First-principles data

When tetragonal scheelite bismuth vanadate is calculated with HSE06 hybrid DFT, the calculated minimum direct band gap is 3.49 eV. When AsISe (P21/c, monoclinic) is calculated with revTPSS, the calculated minimum direct band gap is 1.31 eV. In the lab, K2Ti6O13 (C2/m) shows a band gap of 3.5 eV (powder). We ran r2SCANh on jeppeite (potassium hexatitanate) and found that its calculated minimum direct band gap is 4.29 eV. As measured, BaS2Sn (P21/c) has a band gap of 2.4 eV (monoclinic). We ran an optimally tuned hybrid with spin-orbit coupling on BaS2Sn (P21/c, monoclinic) (on the r2SCAN+rVV10 structure) and found that its calculated minimum direct band gap is 2.90 eV. When LaCuOS (P4/nmm) is measured, the band gap is 3.14 eV (tetragonal layered LaCuOS-type, powder, optical absorption edge). When LaCuOS (P4/nmm) (on the r2SCAN structure) is calculated with DD-RSH-CAM with spin-orbit coupling, the calculated minimum direct band gap is 3.53 eV. Experimentally, SiP (Cmc21) has a band gap of 1.71 eV. We ran B3LYP on orthorhombic silicon phosphide (Cmc21, orthorhombic) (on the r2SCAN+rVV10 structure) (remark: it relaxed far from the starting structure) and found that its calculated minimum direct band gap is 2.56 eV. We ran r2SCAN meta-GGA on MoBr3 (Pmmn) and found that its calculated minimum direct band gap is 2.05 eV. When Ba2V4Te3O18 (C2/c) (on the r2SCAN structure) is calculated with HSE06 with spin-orbit coupling, the calculated minimum direct band gap is 4.23 eV. When hexagonal lanthanum oxysulfide (P-3m1, trigonal) (on the r2SCAN structure) is calculated with DD-r2SCANH with spin-orbit coupling, the calculated minimum direct band gap is 4.99 eV. As measured, BiTeI (P-3m1) has a band gap of 0.38 eV. When bismuth telluroiodide (BiTeI) (P3m1, trigonal) (on the r2SCAN+rVV10 structure) is calculated with r2SCANh, the calculated minimum direct band gap is 1.89 eV. In the lab, Cs2Hg6S7 (P42nm) shows a band gap of 1.63 eV (tetragonal). When Cs2Hg6S7 (P42nm) (on the r2SCAN+rVV10 structure) is calculated with an optimally tuned hybrid with spin-orbit coupling, the calculated minimum direct band gap is 1.92 eV. When Bi6Cu3IS10 (Pnma, orthorhombic) is calculated with r2SCAN0, the calculated minimum direct band gap is 2.23 eV.